Simulation summary

compound	space group	theory	cell volume per atom [Å³/atom]	experiment
Ag1 Hf3 S16 Ti8	P-3m1, No. 164	r²SCAN	18.8	-
η-Ti3N2	-	r²SCAN	11.1	-
CaNiSi2O6	C2/c	r²SCAN+U	10.9	volume 10.88 Å³/atom (diffraction)
H3 N4 O12 Rb1	R3, No. 146	r²SCAN+rVV10	12.9	-
Pd5 Te6	P-31m, No. 162	r²SCAN	22.9	-
C4 Sc1 Ta1 W2	P63mc, No. 186	r²SCAN	10.9	-
monoclinic copper germanium sulfide	Cc, No. 9	r²SCAN	18.3	-
Ir2 Pd2 Zr1	Cmmm, No. 65	r²SCAN	15.5	-
Ca1 Gd1 Tl2	Amm2, No. 38	r²SCAN	29.4	-
S4 Se13 Te3 Ti3 W4 Zr3	P3, No. 143	r²SCAN	24.9	-
C1 Sn3 Zr5	P63/mcm, No. 193	r²SCAN	20.2	volume 19.82 Å³/atom (diffraction)
Cr2 O8 Ti1	P-3m1, No. 164	r²SCAN+rVV10	13.2	-
ordered Ru2Ge0.5Si2.5	Pca21, No. 29	HSE	13.7	-
Ca1 Fe4 O7	P-3, No. 147	r²SCAN+U	11.5	-
Bi4 S7 Tl1	P-3m1, No. 164	r²SCAN+rVV10	25.8	-
Ba24 Ca47 P46 Si3	P31m, No. 157	LAK	31.3	-
Al36 Au1 B11 N48	P1, No. 1	r²SCAN	9.7	-
ordered Mg0.2Cd0.8O	I4/m, No. 87	r²SCAN	12.4	-
KMg5InO7	P2/m	r²SCAN+rVV10	10.6	-
As16 In14 Li1 Mg1 Mn1	C2, No. 5	r²SCAN	27.4	-
Ag1 Rb2 Se2 Te2 V1	Fdd2, No. 43	r²SCAN+rVV10	33.5	-
Mg5 Pd1 Rh2	Immm, No. 71	r²SCAN	16.1	-
As6 Be3 Ge2 Si1	Fdd2, No. 43	r²SCAN+rVV10	19.3	-
Sc8B8N3Br	P3m1	r²SCAN	11.4	-